orthorhombic NbWCN (#25) was studied in r²SCAN, where its V/N equals 10.8 Å3/atom.
tetragonal HfNbSi2O8 (#119) was studied in MACE-MPA-0 (machine-learned potential), where its elastic stiffness c44 equals 93.82 GPa, its VRH Poisson's ratio equals 0.309, its longitudinal sound speed in the polycrystalline material equals 7.491 km s⁻¹, its polycrystalline transverse sound velocity equals 3.936 km s⁻¹ and its θ_D^el equals 589.5 K.
monoclinic Ga5P2As2Sb (#8) was studied in GGA-PBEsol, where its m_e* equals 0.05 m0.
Within GGA-PBEsol, a 2D form of ordered GaSe0.5S0.5 (remark: doubtful) is found to have an ionization potential of 6.22 eV.
Within HSEsol, cubic La4Al3FeO12 (#229) (ε_biax = +1.2% in the (001) plane) is found to have a largest on-site spin moment of 0.959 μB.
In experiments on unstrained Ba4Bi3 (I-43d), the volume is 41.94 Å³/atom (diffraction). cubic Ba4Bi3 (#220) (ε_biax = +0.75% in the (111) plane) was studied in r²SCAN, where its V/N equals 43.7 Å3/atom.
Measurements on AuZn (Pm-3m) find a C11 of 147.4 GPa (single crystal, experiment), a C12 of 133.9 GPa (single crystal, experiment) and a C44 of 66.6 GPa (single crystal, 0 K, resonant ultrasound spectroscopy). Within PET-OMat-S (machine-learned potential), β′-AuZn is found to have a polycrystalline shear modulus in the Voigt-Reuss-Hill approximation of 17.85 GPa, an isotropic Young's modulus in the Voigt–Reuss–Hill (VRH) scheme of 50.79 GPa, an elastic stiffness c11 of 114.2 GPa, an elastic stiffness c12 of 106.5 GPa, an elastic stiffness c44 of 42.69 GPa and a VRH Poisson's ratio of 0.422.
Within GGA-PBEsol, Sn4S7Se (R3m) (+1.2% biaxial strain in the (0001) plane) is found to have a m_e* of 0.40 m0.
Within HSE06@PBE, calcite-type gallium borate (#167) (ε_biax = +1% in the (10-10) plane) is found to have a calculated minimum direct band gap of 5.917 eV.
Hf2Ni2GeSi3 (Pm) was studied in TPSS, where its average DOS within approximately ±0.2 eV of the Fermi level equals 0.466 states/eV per atom.
tetragonal magnesium oxide (#136) (uniaxial [001] strain of -1%) was studied in LAK, where its m_e* equals 0.38 m0.
monoclinic ordered CdS0.5Se0.5 (#8) (Cm chemical order, 56% hetero-pairs) was studied in revPBE (remark: doubtful: it includes the strain energy of another functional's geometry), where its ΔE relative to the Cm ordered structure (44% unlike pairs) equals -1.525 meV per atom.